monoclinic AgCu4F8 (#12) by HSE06 => computed band-gap energy 0.16 eV
La5S8 (I-4) by HSE06 => computed band-gap energy 0.12 eV
orthorhombic FrMn2F6 (#74) by HSE06 => computed band-gap energy 1.07 eV
cubic K2CaAtO6 (#225) by HSE06 => computed band-gap energy 0.12 eV
Cu2CdGeTe4 (I-42m) by GW (G0W0@HSE06) => computed band-gap energy 0.92 eV
orthorhombic Tl2Cu2SnS4 (#72), on the r2SCAN structure by G0W0@r2SCAN => computed band-gap energy 1.20 eV [observed: band gap 1.4 eV (powder)]
rhombohedral Y7OsBr12 (#148) by HSE06 => computed band-gap energy 0.14 eV
monoclinic ordered Ba0.6Sr0.4TiO3 (#12), on the r2SCAN structure by G0W0@HSE06 => computed band-gap energy 3.59 eV [observed: Ba0.6Sr0.4TiO3 (alloy, Pm-3m): optical gap 3.1 eV (ceramic, UV-vis absorption)]
orthorhombic Ba3AlO4 (#62) by r2SCAN => computed band-gap energy 1.04 eV
Rb2MgPaS4 (P2/m) by HSE06 => computed band-gap energy 1.69 eV
Cu2GaAlSe2S2 (C2) by GW (G0W0@r2SCAN) => computed band-gap energy 2.23 eV
monoclinic Tl3PbPu2S6 (#12) by HSE06 => computed band-gap energy 0.98 eV
Sr6ZnIr2O12 (C2/m) by HSE06 => computed band-gap energy 1.10 eV
monoclinic AgBiO2 (#11) by GW (G0W0@r2SCAN) => computed band-gap energy 2.41 eV
marcasite-type FeP2 (Pnnm) by GW (G0W0@r2SCAN) => computed band-gap energy 0.75 eV [observed: band gap 0.37 eV]
CoGaRhO4 (P4122) by HSE06 => computed band-gap energy 2.73 eV
K3Cu3Th2S7 (Cmcm), on the r2SCAN structure by G0W0@PBE => computed band-gap energy 2.73 eV [observed: optical gap 2.49 eV (at an unstated temperature, by optical spectroscopy)]
Ba3AcIr2O9 (P63/mmc) by HSE06 => computed band-gap energy 0.73 eV
BaIn(AsO4)2 (C2/m) by HSE06 => computed band-gap energy 0.19 eV
rhombohedral Mg3RuO6 (#148) by HSE06 => computed band-gap energy 0.68 eV
La2MgTiO6 (P21/c), on the r2SCAN structure by G0W0@r2SCAN, plus r2SCAN's shift by spin-orbit coupling => computed band-gap energy 5.21 eV
spinel ZnFe2O4 (Fd-3m) by AM05 => computed band-gap energy 0.00 eV [observed: band gap 1.9 eV (approximate value)]
orthorhombic silver selenate (#70) by GW (G0W0@r2SCAN) => computed band-gap energy 2.97 eV
pyrochlore Y2Rh2O7 by HSE06 => computed band-gap energy 0.82 eV